Compound & Space group & System & Functional & Remark & Volume [Å³ per atom] & measured \\
\hline
tetragonal Ba2SbVO6 & P4/mmm & NM calculation & PBE & - & 14 & - \\
orthorhombic Eu3Co4Si4 & Immm & - & PBE+U & - & 18 & - \\
cubic MgAg2Al & Fm-3m & - & PET-OMAD-S (machine-learned potential) & - & 17 & - \\
tetragonal NbZrCN & P4/mmm & uniaxial strain ε = -0.5% along [100] & MACE-MPA-0 (machine-learned potential) & - & 12 & - \\
tetragonal HfSnO4 & P4/mmm & - & PBEsol & - & 11 & - \\
Fe3C & Pnma & - & LDA & doubtful & 9 & volume = 9.68 Å³/atom (160 K, diffraction) \\
monoclinic WHfO4 & P2_1/c & - & PET-MAD-S 1.6 (machine-learned potential) & - & 12 & - \\
tetragonal ZnSn3O4 & I4mm & uniaxial strain ε = +2% along [001] & SevenNet-l3i5+D3(BJ) (machine-learned potential) & - & 18 & - \\